Simulation summary

Formula  Symmetry  Case  Functional  Remark  Result  experimental value
KAuO2  C2/m  -  optB86b-vdW  -  enthalpy of formation -1.0 eV per atom  -
Cu3RhAl4  Im-3m  -  r2SCAN-L  doubtful: the cell and its end members may not have kept one structure  E_mix (ref. RhAl and CuAl, both Pm-3m) -52.97 meV per atom  -
ordered Hf0.5Zr0.5B  P4/mmm  -  optB88-vdW  -  density of states within about 0.2 eV of the Fermi energy 0.573 states/eV per atom; average band velocity magnitude at E_F 6.429 10⁵ m/s  -
In4N3As  P3m1  -3.6% uniaxial strain along [0001], other dimensions held  PET-OMat-S (machine-learned potential)  -  strain energy E_s 12.48 meV per atom; axial stress under uniaxial loading (tensile positive) -5.990 GPa  -
CdHgSeTe  R3m  -  PBEsol  -  VRH shear modulus G 14.18 GPa; modulus of elasticity (Hill average) 38.58 GPa; elastic constant C11 70.30 GPa; elastic constant C12 36.81 GPa; elastic constant C13 31.83 GPa; elastic constant C33 72.52 GPa  -
Se  C2/c  -  LDA  -  calculated bandgap energy 0.0 eV  Se (hexagonal tellurium structure): band gap 1.8 eV (298 K)
CrRh2  P63/mmc  -1% biaxial strain in the (11-20) plane  SevenNet-l3i5 (machine-learned potential)  -  average volume per atom 13 A^3/atom  -
thortveitite-type Sc2Ge2O7  C2/m  -1.5% biaxial strain in the (100) plane  MACE-MPA-0+D3(BJ) (machine-learned potential)  -  strain energy E_s 3.507 meV per atom; mean biaxial stress (tension positive) -2.966 GPa  -
K2PdH6  Fm-3m  -  LDA  -  VRH Poisson's ratio 0.289; isotropic aggregate V_P 3.616 km s⁻¹; isotropic aggregate V_S 1.971 km s⁻¹; elastic Debye temperature θ_D 273.7 K  -
ZrSe2I2  C2/m  -1% biaxial strain in the (001) plane  HSE06+D3(BJ)  -  lowest optical phonon frequency at Γ (imaginary shown as negative) 51.70 cm⁻¹  -
Mn2Al2Ge  P-3m1  -  PBEsol  -  magnetic moment per atom 0.7 μB/atom  -
In4GaP2Sb3  R3m  -  HISS  -  average volume per atom 29 A^3/atom  -
Ba2AuN  R-3m  -  PET-MAD-S 1.6 (machine-learned potential)  -  bulk modulus K 38 GPa  -
TiS  P63/mmc  -  LDA  without LO-TO splitting  ω_max(Γ) 373 cm⁻¹  -
Co2HfV  P4/mmm  -  r²SCAN  -  average volume per atom 14 A^3/atom  -
Au2HPS4  P1  -  vdW-DF-cx  -  calculated E_g^dir 2.195 eV  -
Mo3S5Te  Cm  -  r2SCAN+D3(BJ)  -  cell length a 5.583 Å; unit cell dimension b 9.665 Å; lattice constant c 6.669 Å; crystal density 5.520 g/cc; mean NN distance 2.435 Å; lattice angle β of the conventional cell 105.7 °  -
SrCaNI  P-3m1  -  HSE06  -  calculated bandgap energy 3.1 eV  -
ZnTiF6  Fm-3m  -3% biaxial strain in the (001) plane  PBEsol  -  strain energy E_s 20.65 meV per atom; mean biaxial stress (tension positive) -8.271 GPa  -
BeHgZn2S4  I-42m  -  r²SCAN  -  average volume per atom 19 A^3/atom  -
Y3PdAg2  P4/mmm  -  TM  -  average volume per atom 23 A^3/atom  -
frankdicksonite (BaF2)  -  +0.8% biaxial strain in the (110) plane  DD-PBE0  -  calculated E_g^dir 11.47 eV  unstrained BaF2 (fluorite, Fm-3m): smallest direct gap 11.0 eV (single crystal, Γ15-Γ1 interband transition, above exciton peak, reflection spectra)
VPd3  Fmmm  -  PBEsol  -  average volume per atom 14 A^3/atom  VPd3 (I4/mmm): volume 14.34 Å³/atom (diffraction)
PdNiO2  R-3m  -0.5% biaxial strain in the (0001) plane  HSE06  -  lowest optical phonon frequency at Γ (imaginary shown as negative) -238.7 cm⁻¹  -